Computed values

| formula | symmetry | case | functional | calculated minimum direct band gap [eV] | experiment |
|---|---|---|---|---|---|
| tetragonal BaAgBi (100) | P4/nmm | 5.0 Å thick layer | HISS+SOC | 0.173 | - |
| monoclinic BaCuBiSe3 (010) | P2_1/m | 8.3 Å thick layer | HSEsol | 1.833 | - |
| rhombohedral KO3I (11-20) | R3m | 9.2 Å thick layer | HSE06@PBE | 4.432 | bulk KO3I (P1): optical gap 4.02 eV (single crystal, 298 K, optical absorption edge) |
| monoclinic Sc4TiO4Se4 (110) | C2/m | 10.1 Å thick layer | BEEF-vdW | 0.539 | - |
| monoclinic Sc2Te3 (010) | P2_1/m | 6.1 Å thick layer | WC | 0.748 | - |
| tetragonal BaZrN2 | P4/nmm | - | HSE06 hybrid DFT | 2.117 | smallest direct gap 1.99 eV (298 K, diffuse reflectance) |
| orthorhombic ZnSnO3 | Pnc2 | - | HISS | 3.943 | ZnSnO3 (R-3): band gap 3.7 eV (powder, optical absorption) |
| RbK5As2 | P3m1 | - | HSEsol | 0.674 | - |